MoRhCo2 (P3m1) | PBE | calculated E_g: 0.00 eV
Zn2SrGe2 (I4/mmm), at 0.5 GPa | r2SCAN | ΔV/V: -0.753 %
SnPbSr2O6 (Fm-3m) | WC | calculated E_g: 0.00 eV
AlIn2Cu3O6 (C2/m), +4.5% uniaxial strain along [001] | PET-MAD-S 1.6 (machine-learned potential) | energy relative to the unstrained structure: 7.749 meV per atom | applied uniaxial stress (σ > 0 for tension): 4.726 GPa
Ga2Al2P3As (Pm) | PBE | calculated E_g (direct): 1.384 eV
InGaAlAs3 (Imm2) | PBEsol | lattice parameter along the a axis: 4.104 Å | unit cell dimension b: 4.111 Å | c-axis length: 17.44 Å | mass density: 4.926 g/cm³ | nearest-neighbor distance averaged over all atoms: 2.492 Å
Nb3TaN4 (Imm2), -2.4% biaxial strain in the (001) plane | MACE-MPA-0 (machine-learned potential) | energy relative to the unstrained structure: 26.39 meV per atom | ⟨σ_∥⟩ (tension positive): -16.57 GPa
Ag3RbBrICl2 (P4/mmm) | PBEsol | compression modulus: 32 GPa
scheelite-type KTcO4 (I41/a), at 9 GPa | PBE | lattice parameter along the a axis: 5.362 Å | c-axis length: 11.98 Å | mass density: 3.877 g/cm³ | nearest-neighbor distance averaged over all atoms: 1.864 Å | shortest K–neighbor distance in the first coordination shell: 2.595 Å | maximum first-shell bond length around potassium: 2.636 Å [expt.: KTcO4 (scheelite, I41/a) at ambient pressure: a = 5.63, c = 12.867 Å]
cubic perovskite CaSnO3 (Pm-3m) | PBE | average electron effective mass: 0.20 m0
WSnO5 (Pmm2), at 8 GPa | PBEsol | calculated E_g: 0.00 eV
AlGaIn2O6 (P-6m2), +1% biaxial strain in the (0001) plane | GW (G0W0@PBE) | calculated E_g: 2.94 eV
Pb4S2SeTe (Pm) | PET-OMat-S (machine-learned potential) (remark: doubtful: it includes the strain energy of another functional's geometry) | enthalpy of formation: -0.48 eV/atom
TiN, on the lattice of ZrN | PET-OMat-S (machine-learned potential) | compression modulus: 90 GPa [expt.: unstrained TiN (rock-salt, Fm-3m): bulk modulus = 318 GPa]
CrMoO6 (Amm2), +1.5% biaxial strain in the (001) plane | r2SCAN | directionally averaged hole effective mass (harmonic mean): 1.549 m0 | ⟨σ_∥⟩ (tension positive): 2.623 GPa
LuAlO3 (P3m1) | PBE | lowest q = 0 optical phonon frequency ν_opt (minus sign if imaginary): 116.5 cm^-1 | mean clamped-ion dielectric constant: 3.732 | polarization-averaged long-wavelength refractive index: 1.932 | birefringence (n_e − n_o): -0.099 [expt.: LuAlO3 (Pnma): refractive index = 1.94 (298 K, Ce-activated)]
TiPbO3 (P4mm) | WC | mean atomic volume: 12.3 Å^3/atom [expt.: volume = 12.67 Å³/atom (158 K, diffraction)]
TaScO4 (Cmmm) | PBEsol | maximum first-shell bond length around scandium: 2.144 Å
NbTaCrC3 (I4mm) | PBE (remark: doubtful: it includes the strain energy of another functional's geometry) | enthalpy of formation: -0.33 eV/atom
anti-CdCl2-type Cs2O, +2% biaxial strain in the (0001) plane | PBEsol | lattice parameter along the a axis: 4.207 Å | mass density: 4.508 g/cm³ | nearest-neighbor distance averaged over all atoms: 2.843 Å | shortest O–neighbor distance in the first coordination shell: 2.843 Å | maximum first-shell bond length around oxygen: 2.843 Å [expt.: unstrained Cs2O (anti-CdCl2 type, R-3m): a = 4.256, c = 18.99 Å (single crystal, single-crystal X-ray diffraction); unstrained Cs2O (hexagonal, R-3m): density = 4.65 g/cm³ (298 K)]
InBN2 (R3m), at 10 GPa | PBEsol | lattice parameter along the a axis: 2.977 Å | c-axis length: 15.39 Å | mass density: 6.480 g/cm³ | nearest-neighbor distance averaged over all atoms: 1.678 Å | shortest N–neighbor distance in the first coordination shell: 1.441 Å | maximum first-shell bond length around nitrogen: 1.792 Å
NbHf3O8 (I-42m), -1% uniaxial strain along [001] | PBE | lattice parameter along the a axis: 5.089 Å | c-axis length: 10.32 Å | mass density: 9.395 g/cm³ | nearest-neighbor distance averaged over all atoms: 2.045 Å | shortest Nb–neighbor distance in the first coordination shell: 1.994 Å | maximum first-shell bond length around niobium: 1.994 Å
Sc4O3S3 (P2/m) | PBEsol | enthalpy of formation: -2.50 eV/atom
SnSiGe2 (P3m1), +2.4% uniaxial strain along [1-100] | GFN1-xTB (tight binding) | mean atomic volume: 25.7 Å^3/atom